r2SCAN+U run on Na₂Mn₃Cl₈ (space group R-3m, no. 166) finished: band gap pressure coefficient = -70.0 meV/GPa, computed ∂E_g/∂(ln V) = 1.88 eV, computed rate of change of the minimum vertical gap with the natural logarithm of volume = 1.88 eV, normalized volume derivative of the magnetic moment, (V/M)(dM/dV) = 0.01, hydrostatic bulk modulus = 26.9 GPa
DFT (r2SCAN) run on La₂Cu₃Si₃ (space group Amm2, no. 38) finished: ⟨q_Bader⟩(La) = 1.52 e, ⟨q_Bader⟩(Cu) = -0.38 e, ⟨q_Bader⟩(Si) = -0.64 e
DFT (r2SCAN) run on Sc₃AgAl₃Ge₂ (space group P-62m, no. 189) finished: volume = 17.9 A^3/atom
r2SCAN+rVV10 run on (C₂H₅N₄)(NO₃) (space group Cc, no. 9) finished: volume = 9.2 A^3/atom; vs measured: volume 10.00 Å³/atom (293 K, diffraction)
DFT (r2SCAN) run on Ti₆IrTe₂ (space group P-62m, no. 189) finished: real part of the relative permittivity at 633 nm = -2.6, imaginary part of the dielectric function at 633 nm = 24
DFT (r2SCAN) run on Dy₃Ru₂Ge₃ (space group Cmcm, no. 63) finished: real part of the relative permittivity at 633 nm = 4.0, imaginary part of the dielectric function at 633 nm = 15
DFT (r2SCAN) run on Sr₂NiPt₃Si₄ (space group P-4m2, no. 115) finished: volume-normalised absorption cross-section of a small spherical particle in water over 400–700 nm = 28 μm²/μm³, volume-normalised absorption cross-section of a small spherical particle in water over 700–1350 nm = 5.2 μm²/μm³
r2SCAN+U run on KGdNiO3 (space group Cmcm) finished: EFG tensor eigenvalue V_zz for K = 1.51 ×10²¹ V/m², asymmetry parameter η of the K EFG tensor = 0.11, unsigned quadrupole coupling constant (QCC) of K = 2.20 MHz, highest nuclear quadrupole resonance frequency of potassium = 1.10 MHz, EFG tensor eigenvalue V_zz for Gd = 21.1 ×10²¹ V/m², asymmetry parameter η of the Gd EFG tensor = 0.61